Calculated properties

Within anisotropic Eliashberg theory in PBEsol, rhombohedral CaGeH (space group R-3m) is found to have a superconducting temperature by anisotropic Eliashberg theory of 0.1 K.
Within anisotropic Eliashberg theory in PBEsol, hexagonal LiLuHg6 (space group P-6m2) is found to have a superconducting temperature by anisotropic Eliashberg theory of 1.2 K.
Within anisotropic Eliashberg theory in PBEsol, tetragonal CaIrSi3 (space group I4mm) is found to have a superconducting temperature by anisotropic Eliashberg theory of 2.3 K. In experiments on it, the superconducting temperature is 3.6 K (from the specific heat's onset, on a multiphase polycrystal).
cubic La3Ga (space group Pm-3m) was studied in anisotropic Eliashberg theory in PBEsol, where its superconducting temperature by anisotropic Eliashberg theory equals 11.7 K. When it is measured, the superconducting temperature is 5.84 K (Cu3Au type).
ScZrN2 (space group P4/mmm) was studied in anisotropic Eliashberg theory in PBEsol, where its superconducting temperature by anisotropic Eliashberg theory equals 1.2 K.
Sc2OsIn (space group Fm-3m) was studied in anisotropic Eliashberg theory in PBEsol, where its superconducting temperature by anisotropic Eliashberg theory equals 0.0 K.
Within anisotropic Eliashberg theory in PBEsol, hexagonal MoH (space group P63/mmc) is found to have a superconducting temperature by anisotropic Eliashberg theory of 1.9 K.
tetragonal HfZr2Zn (space group P4/mmm) was studied in anisotropic Eliashberg theory in PBEsol, where its superconducting temperature by anisotropic Eliashberg theory equals 4.3 K.
cubic Nb2ReRu (space group Fm-3m) was studied in anisotropic Eliashberg theory in PBEsol, where its superconducting temperature by anisotropic Eliashberg theory equals 11.8 K.
CaYSn6 (space group Fm-3m) was studied in anisotropic Eliashberg theory in PBEsol, where its superconducting temperature by anisotropic Eliashberg theory equals 3.1 K.
trigonal Li3Cu2Al (space group P-3m1) was studied in anisotropic Eliashberg theory in PBEsol, where its superconducting temperature by anisotropic Eliashberg theory equals 0.9 K.
Within anisotropic Eliashberg theory in PBEsol, cubic TaRu3B (space group Pm-3m) is found to have a superconducting temperature by anisotropic Eliashberg theory of 0.0 K.
rhombohedral Lu2Rh3Ge (space group R-3m) was studied in anisotropic Eliashberg theory in PBEsol, where its superconducting temperature by anisotropic Eliashberg theory equals 1.4 K.
Within anisotropic Eliashberg theory in PBEsol, cubic LiZnAl6 (space group Fm-3m) is found to have a superconducting temperature by anisotropic Eliashberg theory of 1.3 K.
cubic YMgRh4 (space group F-43m) was studied in anisotropic Eliashberg theory in PBEsol, where its superconducting temperature by anisotropic Eliashberg theory equals 1.4 K.
tetragonal ThPt3B (space group P4mm) was studied in anisotropic Eliashberg theory in PBEsol, where its superconducting temperature by anisotropic Eliashberg theory equals 0.5 K.
Within anisotropic Eliashberg theory in PBEsol, tetragonal RaPd2As2 (space group P4/mmm) is found to have a superconducting temperature by anisotropic Eliashberg theory of 0.3 K.
Within anisotropic Eliashberg theory in PBEsol, LuPdCd (space group P-62m) is found to have a superconducting temperature by anisotropic Eliashberg theory of 0.8 K.
Within anisotropic Eliashberg theory in PBEsol, LiScIrSn (space group F-43m) is found to have a superconducting temperature by anisotropic Eliashberg theory of 0.3 K.
Within anisotropic Eliashberg theory in PBEsol, tetragonal Ba2Bi (space group I4/mmm) is found to have a superconducting temperature by anisotropic Eliashberg theory of 0.8 K.
TaRuRh2 (space group P4/mmm) was studied in anisotropic Eliashberg theory in PBEsol, where its superconducting temperature by anisotropic Eliashberg theory equals 0.6 K.
Within anisotropic Eliashberg theory in PBEsol, AlB2-type YbSi2 is found to have a superconducting temperature by anisotropic Eliashberg theory of 0.0 K.
tetragonal LiCuAs (space group P4/nmm) was studied in anisotropic Eliashberg theory in PBEsol, where its superconducting temperature by anisotropic Eliashberg theory equals 0.0 K.
cubic Li2CuSi (space group F-43m) was studied in anisotropic Eliashberg theory in PBEsol, where its superconducting temperature by anisotropic Eliashberg theory equals 0.0 K.
Within anisotropic Eliashberg theory in PBEsol, tetragonal ZrAl2Si (space group I4/mmm) is found to have a superconducting temperature by anisotropic Eliashberg theory of 3.3 K.
Within anisotropic Eliashberg theory in PBEsol, tetragonal Re2AlSi2 (space group I4/mmm) is found to have a superconducting temperature by anisotropic Eliashberg theory of 1.1 K.
cubic IrPtP (space group F-43m) was studied in anisotropic Eliashberg theory in PBEsol, where its superconducting temperature by anisotropic Eliashberg theory equals 6.1 K.
tetragonal Mg2PdSi2 (space group I41/amd) was studied in anisotropic Eliashberg theory in PBEsol, where its superconducting temperature by anisotropic Eliashberg theory equals 2.7 K.
Within anisotropic Eliashberg theory in PBEsol, cubic PdPtAl2 (space group Fm-3m) is found to have a superconducting temperature by anisotropic Eliashberg theory of 3.0 K.
Ni3Sn-type LaAl3 was studied in anisotropic Eliashberg theory in PBEsol, where its superconducting temperature by anisotropic Eliashberg theory equals 0.0 K.
rhombohedral Li2BaAg2Bi2 (space group R-3m) was studied in anisotropic Eliashberg theory in PBEsol, where its superconducting temperature by anisotropic Eliashberg theory equals 0.0 K.
Within anisotropic Eliashberg theory in PBEsol, tetragonal ScPd5Be2 (space group I4/mmm) is found to have a superconducting temperature by anisotropic Eliashberg theory of 0.0 K.